* trigonal C3Si5 (No. 156): PBE ρ 3.111 g/cm³, mean nearest-neighbor separation 1.897 Å, a-axis lattice constant 2.758 Å, unit-cell edge length c 14.30 Å, average distance from the C site to its 4 nearest neighbors 1.761 Å
* cubic MnCoS (No. 215): PBEsol ρ 6.091 g/cm³, mean nearest-neighbor separation 2.296 Å, a-axis lattice constant 5.419 Å
* cubic AgInFe4O8 (No. 216): PBEsol (remark: not the ground state) ρ 5.940 g/cm³, mean nearest-neighbor separation 2.029 Å, a-axis lattice constant 8.626 Å, average distance from the Ag site to its 4 nearest neighbors 2.129 Å
* monoclinic TaMoTe4 (No. 6): rev-vdW-DF2 ρ 8.453 g/cm³, mean nearest-neighbor separation 2.748 Å, a-axis lattice constant 6.268 Å, b 3.625 Å, unit-cell edge length c 7.129 Å, β (conventional cell) 107.3 deg
* SnSiS2F2 (Pmn21): rev-vdW-DF2 ρ 3.364 g/cm³, mean nearest-neighbor separation 2.007 Å, a-axis lattice constant 4.640 Å, b 9.600 Å, unit-cell edge length c 5.517 Å, average distance from the Sn site to its 7 nearest neighbors 2.955 Å
* trigonal AlIn2N3 (No. 164): PBE ρ 7.193 g/cm³, mean nearest-neighbor separation 2.222 Å, a-axis lattice constant 3.179 Å, unit-cell edge length c 7.877 Å, average distance from the In site to its 6 nearest neighbors 2.320 Å
* rhombohedral AgNbS3 (No. 146), R3 ordering, 75% unlike pairs: PBEsol ρ 4.940 g/cm³, mean nearest-neighbor separation 2.367 Å
* monoclinic In2SeS (No. 12): r2SCAN+D3(BJ) ρ 5.048 g/cm³, mean nearest-neighbor separation 2.583 Å
* monoclinic ZrWN2O2 (No. 8): PBE ρ 7.243 g/cm³, mean nearest-neighbor separation 1.960 Å, a-axis lattice constant 12.74 Å, b 3.777 Å, unit-cell edge length c 6.402 Å, β (conventional cell) 93.73 deg
* cubic Fe5ZnO8 (No. 216), [110] axis strained uniaxially by -2.4%: PBE ρ 5.220 g/cm³, mean nearest-neighbor separation 1.957 Å, shortest center-to-vertex distance in the Zn coordination polyhedron 1.959 Å, longest Zn bond length in the first coordination shell 1.963 Å, average lateral strain 0.813 %
* tetragonal ZrGeO4 (No. 115): LDA ρ 6.152 g/cm³, mean nearest-neighbor separation 1.938 Å, a-axis lattice constant 3.407 Å, unit-cell edge length c 5.298 Å, average distance from the Ge site to its 8 nearest neighbors 2.141 Å
* rhombohedral Ta2V2C3Si (No. 160): LDA ρ 9.851 g/cm³, mean nearest-neighbor separation 2.156 Å, a-axis lattice constant 3.002 Å, unit-cell edge length c 34.20 Å, first-shell ⟨d⟩ at the V site 2.058 Å
* rhombohedral TlYS2 (No. 166): PBE ρ 5.620 g/cm³, mean nearest-neighbor separation 2.882 Å, a-axis lattice constant 4.029 Å, unit-cell edge length c 22.53 Å, average distance from the Tl site to its 6 nearest neighbors 3.251 Å [observed: a = 4.04, c = 22.47 Å (alpha-NaFeO2 type)]
* monoclinic In3Ga3P4Sb2 (No. 8): PBEsol ρ 5.021 g/cm³, mean nearest-neighbor separation 2.453 Å, a-axis lattice constant 15.36 Å, b 4.160 Å, unit-cell edge length c 9.919 Å, β (conventional cell) 106.0 deg
* cubic PtPdSi (No. 216), [001] axis strained uniaxially by -3%: PBE ρ 11.63 g/cm³, mean nearest-neighbor separation 2.482 Å, shortest center-to-vertex distance in the Pd coordination polyhedron 2.482 Å, longest Pd bond length in the first coordination shell 2.482 Å, average lateral strain 1.305 %
* InB3N4 (P-6m2): rev-vdW-DF2 ρ 3.490 g/cm³, mean nearest-neighbor separation 1.702 Å, a-axis lattice constant 2.947 Å, unit-cell edge length c 12.86 Å, average distance from the In site to its 3 nearest neighbors 1.702 Å
* Ag9InSbBi (P3m1): PBE ρ 9.809 g/cm³, mean nearest-neighbor separation 2.995 Å, a-axis lattice constant 6.093 Å, unit-cell edge length c 7.457 Å, average distance from the Sb site to its 12 nearest neighbors 3.042 Å
* orthorhombic Fe2ZnB2 (No. 65): PBE ρ 7.109 g/cm³, mean nearest-neighbor separation 2.012 Å, a-axis lattice constant 2.911 Å, b 11.14 Å, unit-cell edge length c 2.863 Å, average distance from the Zn site to its 2 nearest neighbors 2.285 Å
* ilmenite-type AgSbO3: PBEsol ρ 6.757 g/cm³, mean nearest-neighbor separation 2.076 Å, a-axis lattice constant 5.370 Å, unit-cell edge length c 16.39 Å, average distance from the Ag site to its 6 nearest neighbors 2.499 Å [observed: a = 5.327 Å (powder, X-ray diffraction)]
* rhombohedral LiNbO3 (No. 146), R3 ordering, 71% unlike pairs: PBEsol ρ 4.057 g/cm³, mean nearest-neighbor separation 1.937 Å [observed: LiNbO3 (R3c): density 4700 kg/m³ (single crystal, trigonal 3m)]
* tetragonal NbO2 (No. 139): PBEsol ρ 5.196 g/cm³, mean nearest-neighbor separation 1.940 Å, a-axis lattice constant 8.927 Å, unit-cell edge length c 4.007 Å, average distance from the Nb site to its 4 nearest neighbors 1.968 Å [observed: NbO2 (tetragonal, I41/a): density 5.9 g/cm³ (theoretical density)]
* orthorhombic In3GaAs3Bi (No. 38): PBEsol ρ 6.054 g/cm³, mean nearest-neighbor separation 2.627 Å, a-axis lattice constant 4.294 Å, b 8.719 Å, unit-cell edge length c 12.42 Å, average distance from the Bi site to its 4 nearest neighbors 2.810 Å
* tetragonal Ga3N2As (No. 119): PBEsol ρ 5.938 g/cm³, mean nearest-neighbor separation 2.067 Å, a-axis lattice constant 3.464 Å, unit-cell edge length c 14.55 Å, average distance from the N site to its 4 nearest neighbors 2.012 Å
* Ba3Ca (Fm-3m): r²SCAN ρ 3.189 g/cm³, mean nearest-neighbor separation 4.244 Å, a-axis lattice constant 9.801 Å, minimum distance from Ca to any other atom 4.244 Å
* BaSrHfSnO6 (P42/mmc): PBEsol ρ 7.382 g/cm³, mean nearest-neighbor separation 2.224 Å, a-axis lattice constant 5.803 Å, unit-cell edge length c 8.257 Å
* tetragonal In2NP (No. 115): PBEsol ρ 5.694 g/cm³, mean nearest-neighbor separation 2.294 Å, a-axis lattice constant 3.845 Å, unit-cell edge length c 5.416 Å, average distance from the In site to its 4 nearest neighbors 2.359 Å
* monoclinic Cu2CoNi (No. 10): PBE ρ 8.852 g/cm³, mean nearest-neighbor separation 2.448 Å, a-axis lattice constant 2.451 Å, b 4.218 Å, unit-cell edge length c 4.455 Å, β (conventional cell) 94.58 deg
* orthorhombic LuYGa2O6 (No. 44): r²SCAN ρ 7.594 g/cm³, mean nearest-neighbor separation 2.008 Å, a-axis lattice constant 5.326 Å, b 7.709 Å, unit-cell edge length c 5.319 Å, average distance from the Ga site to its 6 nearest neighbors 1.972 Å
* In4As3N (P-43m): PBE ρ 5.684 g/cm³, mean nearest-neighbor separation 2.419 Å, a-axis lattice constant 5.886 Å, average distance from the As site to its 4 nearest neighbors 2.650 Å
* trigonal MgCd2S3 (No. 156): PBE ρ 3.808 g/cm³, mean nearest-neighbor separation 2.516 Å, a-axis lattice constant 4.143 Å, unit-cell edge length c 10.13 Å, average distance from the S site to its 4 nearest neighbors 2.536 Å
* bcc Cr: PBEsol ρ 7.771 g/cm³, mean nearest-neighbor separation 2.435 Å, a-axis lattice constant 2.811 Å, average distance from the Cr site to its 8 nearest neighbors 2.435 Å [observed: density 7.19 g/cm³ (bcc, 293 K), a = 2.89 Å (bcc)]
* trigonal Ge2Al2O5 (No. 164): rev-vdW-DF2 ρ 4.612 g/cm³, mean nearest-neighbor separation 2.068 Å, a-axis lattice constant 2.988 Å, unit-cell edge length c 13.00 Å, average distance from the Al site to its 3 nearest neighbors 1.841 Å